Within r2SCAN meta-GGA, Ga12Ir12Ge16H (R-3m) (spin polarisation off) is found to have a cell volume per atom of 16.3 A^3/atom.
NaAlO2 (Cm) was studied in HSE06 hybrid DFT, where its theoretical bandgap equals 4.53 eV.
Cu4MgDy (F-43m) was studied in r2SCAN meta-GGA, where its cell volume per atom equals 15.2 A^3/atom.
Within GGA-PBEsol, Sc3GeS2 (P6322) is found to have a cell volume per atom of 18.4 A^3/atom.
Within r2SCAN+U, MgAl2TiO6 (R3) is found to have a cell volume per atom of 9.3 A^3/atom.
Au4Ta3 (P4/nmm) was studied in r2SCAN meta-GGA, where its bulk modulus K equals 191 GPa.
NiGe2 (Cmce) was studied in r2SCAN meta-GGA, where its enthalpy of formation equals -0.09 eV/atom.
AlH3 (Fd-3m) was studied in HSE06 hybrid DFT, where its cell volume per atom equals 11.4 A^3/atom. As measured, AlH3 (Pnnm) has a volume of 9.52 Å³/atom (293 K, diffraction).
Within r2SCAN meta-GGA, the (116) facet of Ni6AcLa2B6C3 (I4/mmm) (spin polarisation off) is found to have a surface energy γ of 1.20 J m-2.
LuCuSe2 (P2/m) was studied in r2SCAN meta-GGA, where its ε_elec from r2SCAN equals 8.44.
Within r2SCAN+U, Bi2Ti2O7 (Fd-3m) is found to have a net magnetic moment μ of 0.00 μB/atom.
The (11-23) facet of Zr3ON (R-3) was studied in r2SCAN meta-GGA, where its surface energy γ equals 1.76 J m-2.
Within r2SCAN meta-GGA, the (001) facet of LaCaN3 (Cmcm) is found to have a surface energy γ of 0.57 J m-2.
GaSiS3 (P1) was studied in r2SCANh, where its theoretical smallest direct gap equals 3.85 eV, its theoretical density equals 2.82 g/cm³ and its formation energy ΔE_cp relative to the most competing phases equals 88 meV atom⁻¹.
Zn2NiBa3 (Cmcm) was studied in r2SCAN meta-GGA, where its shear modulus μ equals 5 GPa and its Young's modulus equals 14 GPa.
The (100) facet of Zn2PtTa4 (Cmmm) was studied in r2SCAN meta-GGA, where its surface energy γ equals 2.58 J m-2.